DFT results

Ca5AuZn4 (P4/mmm, tetragonal), neutral vacancy on the zinc sublattice (site 1 of 2), 40-atom simulation cell | DFT-LDA | DOS within ~0.4 eV of E_F: 0.692 states/eV per atom
HfSiO4 (I41/amd), Re substituting for Hf, 1 in 8 | DFT (PBEsol) | calculated largest gap near E_F: 2.329 eV | calculated gap between the highest occupied and lowest unoccupied levels: 0.301 eV [lab value: undoped HfSiO4 (amorphous): band gap 6.0 eV]
1T-vanadium(IV) sulfide | r2SCAN+D3(BJ) | unit-cell parameter a: 3.247 Å | c-axis lattice parameter: 5.703 Å [lab value: a = 3.23 Å]
Ti2NbCo (P4/mmm, tetragonal) | r2SCAN meta-GGA | DOS within ~0.2 eV of E_F: 1.057 states/eV per atom | average v_F: 2.778 10⁵ m/s
SrGeF6 (R-3m), (11-20) surface, 7.1 Å film | r2SCAN meta-GGA | calculated minimum direct energy gap: 6.959 eV
Zr4GaGe7 (C2, monoclinic), substitutional zinc impurity at the gallium site, site fraction 1/4 | r2SCAN meta-GGA | ΔE_sub: 0.4 eV
TaOCl2Br (C2/m, monoclinic), substitutional sulfur impurity at the chlorine site (2-fold site), site fraction 1/12 | optB88-vdW | total spin magnetic moment of the cell: 1.002 μB | largest local spin magnetic moment μ_spin: 0.513 μB
Pt5NiGeSi2 (I-4m2, tetragonal) | HSE06 hybrid DFT | calculated band gap: 0.0 eV
V3Rh7 (C2/m, monoclinic) | SevenNet-l3i5 (machine-learned potential) (remark: doubtful: it relaxed to a cell whose proportions differ from the given one's by over 8%) | frequency of the lowest Γ-point optical mode (negative values denote imaginary frequencies): 48.35 cm^-1
SiBiTe3 (P-31m, trigonal), freestanding sheet, thickness 1 layer | r2SCAN+D3(BJ) | heat of formation: -0.1 eV atom⁻¹
MgLaPt4Al2 (R-3m, rhombohedral) | r2SCAN meta-GGA | DOS within ~0.4 eV of E_F: 0.355 states/eV per atom
ScMnSi (P4/nmm, tetragonal) | DFT (PBEsol) | magnetic moment: 0.7 μB/atom